Negative charge carriers (e⁻) in Cs3TbF6 (space group Fm-3m, cubic) was studied in r2SCAN + spin-orbit coupling, where its Seebeck coefficient at 900 K and a carrier concentration of 1e+18 cm⁻³ equals -543 μV K⁻¹, its Seebeck coefficient at 900 K and a carrier concentration of 1e+19 cm⁻³ equals -346 μV K⁻¹ and its Seebeck coefficient at 900 K and a carrier concentration of 1e+20 cm⁻³ equals -163 μV K⁻¹.

Within r2SCAN+rVV10, RbLaSe2 (space group R-3m, rhombohedral) is found to have a mean on-site interatomic force constant (IFC) for Rb of 33 N/m, a mean on-site interatomic force constant (IFC) for La of 112 N/m and a mean on-site interatomic force constant (IFC) for Se of 71 N/m.

Within r2SCAN+U+rVV10 and HSE06, Ni(HSeO3)2·4H2O (space group C2/c) is found to have a frequency of the most intense IR-active phonon of 3190 cm^-1, an intensity of the strongest IR band of 5689 km/mol, a combined IR intensity of all vibrational modes of 28160 km/mol and a maximum polar-mode LO frequency ωLO of 3501 cm^-1.

PrOBr (space group P4/nmm) was studied in r2SCAN+rVV10, where its mean vibrational wavenumber of the Pr sublattice equals 138 cm^-1, its mean vibrational wavenumber of the O sublattice equals 407 cm^-1 and its mean vibrational wavenumber of the Br sublattice equals 109 cm^-1.

SrCo2(AsO4)2 (space group R-3, rhombohedral) was studied in r2SCAN+U, where its square root of the c-axis mean-square displacement (MSD) of O at 298 K equals 0.105 Å and its u_rms,⊥c(O, 298 K) equals 0.098 Å.

Within r²SCAN, InAs3O9 (space group Cc, monoclinic) is found to have a high-frequency relative permittivity of 3.02, an ε0 − ε∞ of 3.66, a n of 1.74, a birefringence of 0.029, a below-gap reflectance of 0.072 and an optical polarizability of 18.3 Å³ per formula unit.

Within r²SCAN, InBS2 (space group R-3m, rhombohedral) is found to have a mean vibrational wavenumber of the In sublattice of 52 cm^-1, a mean vibrational wavenumber of the B sublattice of 594 cm^-1 and a mean vibrational wavenumber of the S sublattice of 272 cm^-1.

Within r2SCAN + spin-orbit coupling, negative charge carriers (e⁻) in CsSb(PO4)2 (space group P-3, trigonal) is found to have a maximum power factor per unit relaxation time (PF/τ) at room temperature of 4.0 ×10¹⁰ W/(m K² s), a maximum power factor per unit relaxation time (PF/τ) at 600 K of 8.3 ×10¹⁰ W/(m K² s) and a maximum power factor per unit relaxation time (PF/τ) at 900 K of 10 ×10¹⁰ W/(m K² s).

Within r²SCAN, ZnBeS2 (space group Pmc21, orthorhombic) (remark: signs depend on the cell's orientation) is found to have a Pockels tensor component r33 of -0.89 pm/V, a Pockels tensor component r23 of 0.51 pm/V, a Pockels tensor component r42 of 0.44 pm/V, a Pockels tensor component r51 of 0.35 pm/V and a Pockels tensor component r13 of 0.20 pm/V.

Negative charge carriers (e⁻) in SrGaGeH (space group P3m1, trigonal) was studied in HSE06 + spin-orbit coupling, where its Seebeck coefficient at 900 K and a carrier concentration of 1e+18 cm⁻³ equals -607 μV K⁻¹, its Seebeck coefficient at 900 K and a carrier concentration of 1e+19 cm⁻³ equals -437 μV K⁻¹, its Seebeck coefficient at 900 K and a carrier concentration of 1e+20 cm⁻³ equals -244 μV K⁻¹ and its Seebeck coefficient at 900 K and a carrier concentration of 1e+21 cm⁻³ equals -90 μV K⁻¹.

Negative charge carriers (e⁻) in Sr2Bi2O7 (space group Imma, orthorhombic) was studied in r2SCAN + spin-orbit coupling (remark: The undoped crystal's own electrons and holes change the coefficient by 10 μV/K or more up to 10¹⁸ per cm³ at 900 K, and the second set's often at heavier doping and lower temperature too. Those values hang on the gap, and on giving electrons and holes the same relaxation time. r2SCAN usually makes a gap too narrow. HSE06 gives these bands a gap of 1.71 eV), where its maximum power factor per unit relaxation time (PF/τ) at room temperature equals 2.2 ×10¹⁰ W/(m K² s), its maximum power factor per unit relaxation time (PF/τ) at 600 K equals 6.2 ×10¹⁰ W/(m K² s) and its maximum power factor per unit relaxation time (PF/τ) at 900 K equals 11 ×10¹⁰ W/(m K² s).

Within r²SCAN, ZnScInS4 (space group Imma, orthorhombic) (for T = 300 K) is found to have a median phonon mean free path for heat conduction of 130 nm, a median vg of heat-carrying phonons of 2.8 km/s and a median relaxation time of heat-carrying phonons of 37 ps.

Within r2SCAN + spin-orbit coupling, negative charge carriers (e⁻) in RbCdAuS2 (space group Pcca, orthorhombic) is found to have a (PF/τ)_max (600 K, abs(S) ≥ 100 μV/K) of 13 ×10¹⁰ W/(m K² s).

Sr2LuIrO6 (space group P21/c, monoclinic) was studied in r²SCAN, where its mean on-site interatomic force constant (IFC) for Sr equals 86 N/m, its mean on-site interatomic force constant (IFC) for Lu equals 250 N/m, its mean on-site interatomic force constant (IFC) for Ir equals 698 N/m and its mean on-site interatomic force constant (IFC) for O equals 170 N/m.

Within r2SCAN and r2SCAN+rVV10, Ba2ZnAs2 (space group Ibam, orthorhombic) is found to have a static dielectric constant ε0 of 20.

PdNF (space group P-1, triclinic) was studied in r2SCAN+rVV10, where its vibrational free energy F_vib at T = 50 K equals 68 meV per atom, its vibrational free energy F_vib at T = 100 K equals 66 meV per atom, its vibrational free energy F_vib at T = 200 K equals 52 meV per atom, its vibrational free energy F_vib at T = 298 K equals 30 meV per atom, its vibrational free energy F_vib at T = 600 K equals -75 meV per atom and its vibrational free energy F_vib at T = 1000 K equals -270 meV per atom.

Within r2SCAN+U, Li2CrVO4 (space group C2/m, monoclinic) is found to have a mean vibrational wavenumber of the Li sublattice of 335 cm^-1, a mean vibrational wavenumber of the Cr sublattice of 316 cm^-1, a mean vibrational wavenumber of the V sublattice of 300 cm^-1 and a mean vibrational wavenumber of the O sublattice of 451 cm^-1.

Within r²SCAN, Ca2ScSbO6 (space group P21/c) is found to have a high-frequency relative permittivity of 3.89, an ε0 − ε∞ of 13.9, a n of 1.97, a birefringence of 0.013, a below-gap reflectance of 0.107 and an optical polarizability of 14.2 Å³ per formula unit.

Within HSE06 + spin-orbit coupling, negative charge carriers (e⁻) in Cu2ZnSnS4 (space group P-42c, tetragonal) is found to have a (PF/τ)_max (300 K, abs(S) ≥ 100 μV/K) of 1.6 ×10¹⁰ W/(m K² s), a (PF/τ)_max (600 K, abs(S) ≥ 100 μV/K) of 4.5 ×10¹⁰ W/(m K² s) and a (PF/τ)_max (900 K, abs(S) ≥ 100 μV/K) of 19 ×10¹⁰ W/(m K² s).

Measurements on MgTiO3 (R-3) find a thermal conductivity of 6.7 W/(m K) (ceramic, 298 K, 1.7% porosity). LiNbO3-type MgTiO3 (space group R3c) (at 300 K) was studied in r²SCAN, where its κph equals 13 W m⁻¹ K⁻¹, its isotopically pure lattice thermal conductivity equals 13 W m⁻¹ K⁻¹, its lattice thermal conductivity of a polycrystal with 100 nm grains equals 8.5 W m⁻¹ K⁻¹, its phononic thermal diffusivity equals 4.2 mm²/s, its ρc_v equals 2.98 MJ/(m³ K) and its anharmonic phonon line width in % of frequency (heat-capacity-weighted average) equals 1.3.

Negative charge carriers (e⁻) in BiScO4 (space group Cmmm, orthorhombic) was studied in HSE06 + spin-orbit coupling, where its Seebeck coefficient at room temperature and a carrier concentration of 1e+18 cm⁻³ equals -334 μV K⁻¹, its Seebeck coefficient at room temperature and a carrier concentration of 1e+19 cm⁻³ equals -153 μV K⁻¹ and its Seebeck coefficient at room temperature and a carrier concentration of 1e+20 cm⁻³ equals -43 μV K⁻¹.

Dy2Zn(SO4)2(TeO3)2 (space group P-1, triclinic) was studied in r²SCAN, where its cv at 298 K equals 0.397 J/g·K.

Within r²SCAN, FeSbSe (space group P21/c) is found to have a mean on-site interatomic force constant (IFC) for Fe of 235 N/m, a mean on-site interatomic force constant (IFC) for Sb of 165 N/m and a mean on-site interatomic force constant (IFC) for Se of 195 N/m.

Na3B20 (space group Cmmm, orthorhombic) was studied in r²SCAN, where its max. phonon frequency equals 1262 cm^-1, its centroid of the phonon DOS equals 609 cm^-1, its Debye temperature ΘD based on the mean phonon frequency ⟨ω⟩ equals 1169 K, its widest phononic band gap equals 0 cm^-1, its ZPE equals 113.3 meV per atom and its cv at 298 K equals 1.08 J/g·K.

Within r²SCAN, Sr2BiMnS5 (space group Cmc21, orthorhombic) (for T = 300 K) is found to have a κph of 0.87 W m⁻¹ K⁻¹, an isotopically pure lattice thermal conductivity of 0.87 W m⁻¹ K⁻¹, a lattice thermal conductivity of a polycrystal with 100 nm grains of 0.77 W m⁻¹ K⁻¹, a phononic thermal diffusivity of 0.55 mm²/s, a ρc_v of 1.59 MJ/(m³ K) and an anharmonic phonon line width in % of frequency (heat-capacity-weighted average) of 5.7.

PtS (space group P42/mmc, tetragonal) was studied in HSE06, where its high-frequency relative permittivity equals 10.4, its n equals 3.23, its birefringence equals 0.540, its below-gap reflectance equals 0.278 and its optical polarizability equals 6.76 Å³ per formula unit.

Within r2SCAN+U, ordered Ba0.5Sr0.5Fe2O4 (space group P-31m, trigonal) (for T = 300 K) is found to have a phonon frequency at 50% of cumulative κ_lat (grain size 100 nm) of 90 cm^-1 and a phonon frequency at 90% of cumulative κ_lat (grain size 100 nm) of 278 cm^-1.

MgGa2Te4 (space group I-4, tetragonal) (for T = 300 K) was studied in r2SCAN+rVV10, where its κph equals 4.1 W m⁻¹ K⁻¹, its isotopically pure lattice thermal conductivity equals 4.2 W m⁻¹ K⁻¹, its lattice thermal conductivity of a polycrystal with 100 nm grains equals 2.3 W m⁻¹ K⁻¹, its phononic thermal diffusivity equals 3.3 mm²/s, its ρc_v equals 1.24 MJ/(m³ K) and its anharmonic phonon line width in % of frequency (heat-capacity-weighted average) equals 0.88.

Ca2GaRuO6 (space group P21/c) (at 600 K) was studied in r²SCAN, where its phonon frequency at 50% of cumulative κ_lat (grain size 100 nm) equals 96 cm^-1 and its phonon frequency at 90% of cumulative κ_lat (grain size 100 nm) equals 240 cm^-1.

Experimentally, LaV2Al20 (Fd-3m) has a Debye temperature of 430 K (CeCr2Al20-type cubic, powder, calorimetric, heat capacity). LaV2Al20 (space group Fd-3m) was studied in r²SCAN, where its max. phonon frequency equals 431 cm^-1, its centroid of the phonon DOS equals 238 cm^-1, its Debye temperature ΘD based on the mean phonon frequency ⟨ω⟩ equals 456 K, its widest phononic band gap equals 14 cm^-1, its ZPE equals 44.2 meV per atom and its cv at 298 K equals 0.652 J/g·K.

Pr3Al4Si6 (space group P-3m1, trigonal) was studied in r²SCAN, where its relative change in cell parameter a (%) for a relative volume change of 1% equals 0.33 and its relative change in cell parameter c (%) for a relative volume change of 1% equals 0.35.

ordered Hg0.5Zn0.5Te (space group Cm, monoclinic) was studied in HSE06 + spin-orbit coupling, where its ni(600 K) equals 5.1e+15 cm⁻³ and its ni(900 K) equals 1.1e+17 cm⁻³.